How well do first-principles methods describe C4OS5 (Pc)?

### Volume
| source | value | notes |
|---|---|---|
| lab | 18.66 Å³/atom | 294 K, diffraction |
| r²SCAN+D3(BJ) | 18.04 Å³/atom | calculated |
| r²SCAN+D4 | 18.23 Å³/atom | calculated |
| rVV10 | 17.91 Å³/atom | calculated |
| HSE06+D3 | 19.52 Å³/atom | calculated |
| PET-MAD-S 1.6+D3(BJ) (machine-learned potential) | 18.09 Å³/atom | calculated |